Computed values

According to DFT-r2SCAN, Ta2HfNbV2C4 (space group Pc) (2 + 2 superlattice) has a density of electronic states g(E) within roughly 0.4 eV on either side of the Fermi level of 0.290 states/eV per atom.

According to LDA+SOC, a freestanding sheet of ZrSeTe (2L, θ = 180°, Se atop Te) has a density of electronic states g(E) within roughly 0.2 eV on either side of the Fermi level of 0.261 states/eV per atom.

According to rev-vdW-DF2, a freestanding sheet of BP (bilayer, one layer rotated by 180°, B directly above B) has a calculated Eg^dir of 0.452 eV.

According to DFT (LDA), ScInGa2O6 (space group P-6m2) (2 + 2 superlattice) has a calculated density of 5.977 g/cc, an avg. NN distance rNN of 1.962 Å, a unit cell dimension a of 3.282 Å, a c-axis lattice parameter of 23.55 Å, an In–neighbour distance averaged over the 6 closest atoms of 2.168 Å and a Sc–neighbour distance averaged over the 6 closest atoms of 2.123 Å.

At the PW91 level, tetragonal HfVCN (space group P4/mmm) (remark: doubtful) shows a density of electronic states g(E) within roughly 0.4 eV on either side of the Fermi level of 0.637 states/eV per atom.

According to DFT-PBEsol, Au2Pd2In3Sn (space group Pmm2) (remark: doubtful: it includes the strain energy of another functional's geometry) has a heat of formation of -0.33 eV per atom.

At the DFT (LDA) level, InBN2 (space group P3m1) shows a hole eff. mass (directional harmonic avg.) of 0.381 m₀.

According to DFT-PBEsol, monoclinic SnPbSeTe (space group P2/m) (superlattice with 1/1 periodicity) has a Sn–neighbour distance averaged over the 6 closest atoms of 3.099 Å and a Pb–neighbour distance averaged over the 6 closest atoms of 3.100 Å.

According to PBE+D3(BJ), a sheet of InGaSeTe (two layers, parallel, Se over a hollow) has an interlayer binding energy of the bilayer of 0.302 J m⁻².

According to DFT-PBE, Ni2GeSi (space group Pmm2) has a unit cell dimension a of 3.205 Å, a lattice parameter b of 3.266 Å, a c-axis lattice parameter of 4.802 Å, a calculated density of 7.206 g/cc, an avg. NN distance rNN of 2.368 Å and a Ge–neighbour distance averaged over the 10 closest atoms of 2.573 Å.

According to DFT (LDA), orthorhombic Ag2YInTe4 (space group P2221) (superlattice with 2/2 periodicity) has an Y–neighbour distance averaged over the 4 closest atoms of 2.895 Å.

According to SevenNet-l3i5 (machine-learned potential), trigonal RbAu3PBr (space group P3m1) has a modulus of rigidity (Hill average) of 6.07 GPa, a Young's modulus (Voigt–Reuss–Hill average) of 15.73 GPa, an elastic tensor component C11 of 25.18 GPa, an elastic tensor component C12 of 12.26 GPa, an elastic tensor component C13 of 8.09 GPa and an elastic tensor component C33 of 14.44 GPa.

According to DFT-r2SCAN, trigonal CdHgZn2S2Se2 (space group P3m1) (superlattice with 1/1 periodicity) has a cell volume per atom of 24.2 Å3/atom.

At the r2SCAN+D4 level, a freestanding sheet of BiSbTe3 (bilayer, parallel stacking, Te over Te) (remark: doubtful) shows an electron affinity (EA) of 4.11 eV.

At the DFT-r2SCAN level, a freestanding sheet of GaSb shows a density of electronic states g(E) within roughly 0.2 eV on either side of the Fermi level of 0.385 states/eV per atom.

At the WC level, MnFeCoNi (space group Pmmm) (2 + 2 superlattice) shows a calculated bandgap energy of 0.00 eV.

At the DFT (LDA) level, monoclinic Si4C2SnGe (space group Pm) (superlattice with 3/3 periodicity) (remark: doubtful: the gap is so narrow that the bands may be crossed or inverted) shows a calculated bandgap energy of 0.11 eV.

At the MS2 level, a sheet of Bi2SeTe2 (two layers, parallel, Te over Bi) (remark: doubtful) shows an electron affinity (EA) of 5.21 eV.

At the revPBE level, simple hexagonal Sn shows a cell volume per atom of 28.8 Å3/atom. Experiment gives Sn (I41/amd) a volume of 27.05 Å³/atom (diffraction).

According to DFT-PBEsol, Au2Ni2Pd2InGe (space group P3m1) (2 + 2 superlattice) has a calculated density of 12.42 g/cc, an avg. NN distance rNN of 2.581 Å, a unit cell dimension a of 2.899 Å, a c-axis lattice parameter of 33.48 Å, a Ge–neighbour distance averaged over the 3 closest atoms of 2.337 Å and an In–neighbour distance averaged over the 3 closest atoms of 2.593 Å.

At the MACE-MPA-0 (machine-learned potential) level, monoclinic CdHg2Zn3S6 (space group Cm) shows a cell volume per atom of 23.4 Å3/atom.

According to optB86b-vdW, a sheet of MoS2 (two layers, turned 180°, S over Mo) has an ionization potential (IP) of 5.59 eV.

According to DFT-r2SCAN, a freestanding sheet of TaS2 (bilayer, parallel stacking, S above a hollow site) has an electron work function of 6.07 eV.

According to r2SCAN+D3(BJ), monoclinic TiMoSSe2Te (space group Pm) (superlattice with 2/2 periodicity) has a Mo–neighbour distance averaged over the 6 closest atoms of 2.561 Å and a Ti–neighbour distance averaged over the 6 closest atoms of 2.566 Å.

According to DFT-PBEsol, tetragonal Pt2CuAl (space group P4/mmm) (remark: doubtful: it includes the strain energy of another functional's geometry) has a heat of formation of -0.69 eV per atom.

According to DFT (LDA), a freestanding sheet of GeBi2Te4 (remark: doubtful) has an ionization potential (IP) of 4.81 eV.

At the PBE+D3(BJ) level, a sheet of SnS2 (two layers, turned 180°, S over S) shows an electron affinity (EA) of 5.27 eV.

At the rev-vdW-DF2 level, a freestanding sheet of CoI2 (180°-twisted bilayer with I directly above non-interfacial I) shows an electron work function of 4.77 eV.

At the AM05 level, MnNiSTe (space group P3m1) shows a density of electronic states g(E) within roughly 0.4 eV on either side of the Fermi level of 0.667 states/eV per atom, a degree of spin polarisation around EF of 12.19 % and a maximum local spin moment of 3.200 μB.

At the DFT-PBEsol level, Ga2AlInO6 (space group Cm) (1 + 1 superlattice) shows a hole eff. mass (directional harmonic avg.) of 3.040 m₀.

According to DFT-HSE06, a freestanding sheet of SbBiSeTe2 (2L, θ = 180°, Te atop Se) (remark: doubtful) has an electron affinity (EA) of 4.23 eV.

According to DFT-PBE, La2AlGaO6 (space group P4/mmm) (1 + 1 superlattice) (remark: doubtful) has a hole eff. mass (directional harmonic avg.) of 0.985 m₀.